hexagonal Ni-Cu compound Ni₇Cu₂ (#189) by LDA -> density of electronic states g(E) within roughly 0.2 eV on either side of the Fermi level 1.666 states/eV per atom, spin polarization ratio near the Fermi energy -72.61 %, largest single-site spin moment (m_max) 0.640 μ_B
aluminum antimonide AlSb by PBEsol -> mean atomic volume 29 Å³ per atom; vs experiment: volume = 28.86 Å³/atom (diffraction)
orthorhombic Au-Ag compound Au₃Ag₄ (#71), +0.75% [100] uniaxial strain by r2SCAN -> theoretical bandgap energy 0.0 eV
double perovskite LiLa₂RuO₆, +2.4% biaxial strain parallel to (001) by PBEsol -> strong-absorption onset (α = 10 μm⁻¹) 1.904 eV, reflectance at 589 nm 32.44 %, refractive index at 589 nm 3.277, extinction coefficient at 589 nm 1.054, refractive index at 193 nm 2.274, extinction coefficient at 193 nm 1.282